tetragonal TiCoAg (space group No. 107)
functional: HSE
E_form: 0.12 eV/atom

trigonal barium silicide (space group No. 164), -2.25% biaxial strain in the (11-20) plane, other dimensions held
functional: GGA-PBEsol
remark: doubtful
product of resistivity and electron mean free path, averaged over directions: 18.84 10⁻¹⁶ Ω m²

SiSb2Se4 (space group R-3m)
functional: rev-vdW-DF2
V/N: 25.1 Å3/atom

rhombohedral AcRhH6 (space group No. 166), -3% biaxial strain in the (0001) plane
functional: r²SCAN
V/N: 9.7 Å3/atom

BeCdSe2 (space group P-4m2), +0.5% biaxial strain in the (001) plane
functional: HSE
calculated band gap: 2.51 eV

cubic perovskite lead titanium oxide
functional: r²SCAN
E_form: -2.52 eV/atom
measured: PbTiO3 (macedonite, P4mm): formation enthalpy = -1198.7 kJ/mol (298.15 K)

cubic Cs2SCl6 (space group No. 225)
functional: vdW-DF-C09
directional harmonic mean hole mass ⟨1/mh*⟩⁻¹: 1.738 mₑ

rhombohedral HfWTi2C4 (space group No. 160)
functional: PET-OMAD-S (machine-learned potential)
E_form: -0.73 eV/atom

orthorhombic Sc3GeSe2 (space group No. 71), +3% uniaxial strain along [100], other dimensions held
functional: r²SCAN
N(E) within ~0.2 eV of EF: 0.349 states/eV per atom
strain energy: 8.443 meV per atom
applied uniaxial stress (σ > 0 for tension): 4.192 GPa

Pb2Sb2O4BrCl (space group Amm2), +0.8% uniaxial strain along [001]
functional: r²SCAN
remark: without LO-TO splitting
top zone-centre optical mode: 571 1/cm

cubic RhPTe (space group No. 198)
functional: r²SCAN
bulk modulus B0: 142 GPa

hexagonal Ti2W3C2N3 (space group No. 187)
functional: HSE
calculated band gap: 0.00 eV

orthorhombic SnSi5C6 (space group No. 25)
functional: EV93
remark: doubtful
average high-frequency dielectric constant: 7.318
long-wavelength refractive index n∞ averaged over polarisation directions: 2.705

Cs2SnBrCl3I2 (space group Fmm2), +3% biaxial strain in the (100) plane, other dimensions held
functional: DD-RSH-CAM
calculated band gap: 3.70 eV

SnCdSeTe (space group Pmn21), on the lattice of SnGeSeTe
functional: rVV10
remark: without LO-TO splitting
top zone-centre optical mode: 185 1/cm

hexagonal CsCaCO3F (space group No. 187)
functional: HSE
calculated smallest direct gap: 6.175 eV

hcp nickel (space group No. 194)
functional: GGA-PBEsol
minimum optical phonon frequency ω_min at the Γ point (imaginary modes negative): 143.4 1/cm

tetragonal monostrontium ruthenate (SrRuO3) (space group No. 140), -1% uniaxial strain along [001]
functional: mBEEF
N(E) within ~0.2 eV of EF: 0.248 states/eV per atom
spin polarization around the Fermi energy: -95.62 %
largest local magnetic moment (spin contribution): 1.404 μ_B
strain energy: 0.988 meV per atom
applied uniaxial stress (σ > 0 for tension): -2.430 GPa
measured: unstrained SrRuO3 (Pnma): ordered moment = 1.4 μB (for Ru, neutron powder diffraction)

rhombohedral ScIn3GaN5 (space group No. 160)
functional: GGA-PBEsol
second-order elastic constant C13: 88.49 GPa
second-order elastic constant C33: 265.2 GPa
second-order elastic constant C44: 42.21 GPa
Poisson's ratio (Hill): 0.335
longitudinal acoustic velocity (polycrystalline average): 5.952 km/s
speed of sound (shear waves, polycrystal): 2.967 km/s

rhombohedral La3InCu4O8 (space group No. 166)
functional: GGA-PBEsol
V/N: 16.7 Å3/atom

L12 Ni3In
functional: TPSS
V/N: 12.7 Å3/atom

tetragonal MgZn2WN4 (space group No. 121)
functional: SOGGA
V/N: 12.2 Å3/atom

cubic Ba2ZnTeO6 (space group No. 225)
functional: GGA-PBEsol
calculated smallest direct gap: 0.772 eV

monoclinic CsVTe2 (space group No. 15)
functional: GGA-PBEsol
N(E) within ~0.2 eV of EF: 0.640 states/eV per atom
spin polarization around the Fermi energy: -42.21 %
largest local magnetic moment (spin contribution): 0.526 μ_B